When a B₂CoFe(010) slab (Amm2) (t_film = 7.2 Å) is calculated with DFT (PBE), the surface energy γ is 3.20 J/m².

When PtPd2NiGe4 (Pm) is calculated with DFT (PBE), the electronic density of states near the Fermi level (within about 0.4 eV) is 0.324 states/eV per atom.

We ran DFT (PBE) on a Ge₂PtZr(010) slab (Pmn2₁) (t_film = 18.6 Å) (remark: doubtful: it includes the strain energy of another functional's geometry) and found that its surface energy γ is 1.08 J/m².

We ran DFT (PBE) on neutral antisite Ga on the Al sublattice (Ga_Al) in AlGaO₃ (R3c) (vs. pure elements, 40 atoms/cell) (remark: doubtful: it includes the strain energy of another functional's geometry) and found that its formation enthalpy is 3.31 eV.

When Hg replacing Cu (Hg_Cu) (site 1 of 2) in AsCu₃Se₄ (I-42m) (on 1 of 12 sublattice sites) is calculated with DFT (PBEsol), the substitutional energy is 0.40 eV.

We ran DFT (PBEsol) on Ta2Mo2AsP3 (Cm) and found that its electronic density of states near the Fermi level (within about 0.2 eV) is 0.317 states/eV per atom.

We ran DFT (PBEsol) on the (100) surface of WGeSi (Cmcm) (6.9 Å film) and found that its WF is 4.42 eV.

Experiment gives bulk NaNO2 (Imm2) an optical gap of 3.14 eV (single crystal, 298 K, approximate, optical absorption edge). We ran DFT (PBEsol) on the (010) surface of NaNO2 (Imm2) (5.4 Å film) and found that its theoretical E_g (direct) is 2.545 eV.

Experiment gives Ti (P63/mmc) a work function of 4.33 eV (clean surface in vacuum). We ran DFT (PBE) on an α-titanium(11-20) slab (P6₃/mmc) (t_film = 4.3 Å) and found that its WF is 3.38 eV.

When Bi replacing Se (Bi_Se) in a sheet of Al₂SeTe (on 1 of 12 sublattice sites) is calculated with DFT (LDA) (remark: doubtful), the ionization potential (IP) is 5.34 eV.

We ran DFT (r2SCAN) on N replacing S (N_S) in zirconium carbosulfide MAX phase (P6₃/mmc) (on 1 of 8 sublattice sites) and found that its a-axis length is 3.413 angstrom, its c lattice constant is 12.04 angstrom, its mean dopant-site bond length (CN = 6) is 2.528 angstrom and its change in cell volume per atom is -2.153 %.

We ran MACE-MPA-0 (machine-learned potential) on normal spinel zinc orthostannate (Fd-3m) and found that its cell volume per atom is 12.0 A^3/atom.

When Sn replacing Bi (Sn_Bi) in NiAs-type platinum monobismuthide (P6₃/mmc) (x_Sn = 6.25%) is calculated with DFT (PBEsol), the a-axis length is 4.347 angstrom, the c lattice constant is 5.485 angstrom, the mean dopant-site bond length (CN = 6) is 2.776 angstrom and the change in cell volume per atom is -0.767 %.

Experiment gives Co (cubic close-packed (fcc), nanocrystalline, Fm-3m) an ordered moment of 1.8 μB (film, 21.6 nm, for Co, 300 K, SQUID magnetometry). When fcc cobalt is calculated with DFT (PBEsol), the electronic density of states near the Fermi level (within about 0.4 eV) is 1.131 states/eV per atom, the spin polarization near E_F is -62.77 % and the maximum spin magnetic moment on a single atom is 1.630 μ_B.

We ran DFT (PBEsol) on Nb4AsP3 (C2) and found that its formation energy from the elements is -1.01 eV atom⁻¹.

When O replacing F (O_F) in calcium fluoride (I4/mmm) (6.25% O doping, -2% biaxial strain in the (001) plane) is calculated with DFT (PBEsol), the a-axis length is 3.760 angstrom, the c lattice constant is 5.534 angstrom, the mean dopant-site bond length (CN = 4) is 2.347 angstrom and the change in cell volume per atom is 0.750 %.